Within r2SCAN+rVV10, Ta₅WTi₄ (space group P4/mmm) (P = 3 GPa) is found to have a volume of 16.9 Å³/atom.
Within PBE+U, SbNi₇O₁₂ (space group Cm) is found to have a volume of 10.0 Å³/atom.
Within LDA, CrIr₇ (space group Fm-3m) (-1.5% biaxial strain parallel to (111)) is found to have a volume of 13.2 Å³/atom.
Within PBEsol, NiPtF₆ (space group R-3) is found to have a volume of 11.8 Å³/atom. Measurements on it find a volume of 12.00 Å³/atom (diffraction).
Bi₂GeO₅ (space group Cmc2₁) (-1% biaxial strain parallel to (100)) was studied in PBEsol, where its volume equals 14.2 Å³/atom. Measurements on unstrained Bi2GeO5 (Cmc21) find a volume of 14.46 Å³/atom (diffraction).
Cu₄NiSi₂S₇ (space group C2) was studied in PBEsol, where its volume equals 17.0 Å³/atom. Experiment gives it a volume of 17.69 Å³/atom (diffraction).
W2C (space group P-31m) (+2% biaxial strain in the (11-20) plane) was studied in rSCAN, where its volume equals 12.8 Å³/atom.
YGaSn (space group P6/mmm) was studied in PBEsol, where its volume equals 22.9 Å³/atom.
krypton (space group Im-3m) (P = 2 GPa) was studied in rVV10, where its volume equals 35.2 Å³/atom.
Within r2SCAN+D3(BJ)-ATM, BaSr₂AlO₄F (space group I4/mcm) (-1.6% biaxial strain parallel to (110)) is found to have a volume of 14.4 Å³/atom.
Within r2SCAN+D3(BJ), PS2 (space group C2/m) is found to have a volume of 19.0 Å³/atom.
La₄SnSe₃ (space group I4/mmm) was studied in PBEsol, where its volume equals 29.0 Å³/atom.
Within AM05, NaAlSiSe₄ (space group I-4) is found to have a volume of 26.4 Å³/atom.
FeS₂I (space group C2/m) (+3% biaxial strain parallel to (001)) was studied in PBEsol, where its volume equals 20.2 Å³/atom.
Within r2SCAN, ScIrCoGe (space group F-43m) is found to have a volume of 14.4 Å³/atom.
titanium diselenide (space group P6₃mc) (+0.8% biaxial strain parallel to (0001)) was studied in rev-vdW-DF2, where its volume equals 22.1 Å³/atom. Experimentally, unstrained TiSe2 (P-3m1) has a volume of 21.80 Å³/atom (diffraction).
magnesium hexafluorotitanate (space group Fm-3m) was studied in PBEsol, where its volume equals 14.2 Å³/atom.
KSbSeTe (space group R3m) was studied in PBEsol, where its volume equals 31.4 Å³/atom.
Within r2SCAN, ZrPd6Ga (space group Amm2) (+1% biaxial strain in the (001) plane) is found to have a volume of 15.5 Å³/atom.
Within PBEsol, Ti₅Pb₃ (space group P6₃/mcm) is found to have a volume of 19.4 Å³/atom.
zinc hexafluorotitanate (space group P-31c) was studied in OFR2, where its volume equals 12.1 Å³/atom.
CrGa (space group P4/nmm) was studied in MACE-MPA-0 (machine-learned potential), where its volume equals 13.8 Å³/atom. As measured, CrGa (R-3m) has a volume of 13.78 Å³/atom (diffraction).
Within r2SCAN, HfSc₂Pt₂Ag₃ (space group Amm2) (P = 10 GPa) is found to have a volume of 17.5 Å³/atom.
Within r2SCAN+D3(BJ), HfTiSnS6 (space group R-3) (+0.75% uniaxial strain along [11-20]) is found to have a volume of 21.7 Å³/atom.
TiMo₂Si₃Ge₃ (space group C2) ([010] axis strained uniaxially by +2.4%) was studied in PBEsol, where its volume equals 14.4 Å³/atom.
Within EAM (force field), L10 NiPd is found to have a volume of 13.1 Å³/atom.
Within r2SCAN+D3(BJ), Lu₂SeO₅ (space group Aem2) is found to have a volume of 13.6 Å³/atom.
Within r2SCAN+D3(BJ), Sn₂NbSe₅S (space group Cm) is found to have a volume of 25.1 Å³/atom.
Within PET-MAD-S 1.6 (machine-learned potential), Hf6NO (space group P-3) (+1% biaxial strain in the (0001) plane) is found to have a volume of 17.4 Å³/atom.
MgZnInAl₂ (space group I4mm) was studied in PBEsol, where its volume equals 19.8 Å³/atom.
Within r2SCAN, Li₆PO₅Br (space group F-43m) (+1% biaxial strain parallel to (001)) is found to have a volume of 11.0 Å³/atom.
Within PET-OMAD-S+D3(BJ) (machine-learned potential), C28H16S2 (space group P21/c) (at 3 GPa) is found to have a volume of 8.3 Å³/atom. In the lab, C28H16S2 (P21/c) at ambient pressure shows a volume of 10.14 Å³/atom (113 K, diffraction).